How well do first-principles methods describe CdO (Fm-3m)?

### Cohesive energy
| source | value | notes |
|---|---|---|
| r²SCAN+rVV10 | 3.4 eV/atom | calculated |
| PBE | 2.94 eV/atom | calculated |
| AFQMC on cohesion (with the RPA's size correction) | 3.22 eV/atom | calculated |
| r2SCAN | 3.21 eV/atom | calculated |
| RPA, on the r²SCAN structure | 2.99 eV/atom | calculated |
| AFQMC, on the r²SCAN structure | 3.22 eV/atom | calculated |
| lab | 148 kcal/mol, or 3.21 eV per atom | six-coordinate structure |

### Thermal expansion at 300 K
| source | value | notes |
|---|---|---|
| r2SCAN | 12.3 10⁻⁶/K | calculated |
| PBEsol | 12.71 10⁻⁶/K | calculated |
| LDA | 11.67 10⁻⁶/K | calculated |
| PBE | 14.02 10⁻⁶/K | calculated |
| PET-OMAD-S (machine-learned potential) | 12.7 10⁻⁶/K | calculated |
| lab | 14 10⁻⁶/K | 300 K, handbook value |

### Volume
| source | value | notes |
|---|---|---|
| r²SCAN-L | 13.32 Å³/atom | calculated |
| WC | 12.93 Å³/atom | calculated |
| HISS | 12.81 Å³/atom | calculated |
| LDA | 12.56 Å³/atom | calculated |
| r2SCAN | 13.17 Å³/atom | calculated |
| r²SCAN+D4 | 13.07 Å³/atom | calculated |
| PBE+rVV10L | 13.47 Å³/atom | calculated |
| PET-OMat (a learned potential that was trained on PBE), at its own relaxed structure and not DFT's | 13.69 Å³/atom | calculated |
| PBEsol | 13 Å³/atom | calculated |
| PBE | 13.67 Å³/atom | calculated |
| HSEsol | 12.61 Å³/atom | calculated |
| HSE06 | 13.03 Å³/atom | calculated |
| PBE0 | 13.01 Å³/atom | calculated |
| MS-B86bl | 13.54 Å³/atom | calculated |
| lab | 12.95 Å³/atom | diffraction |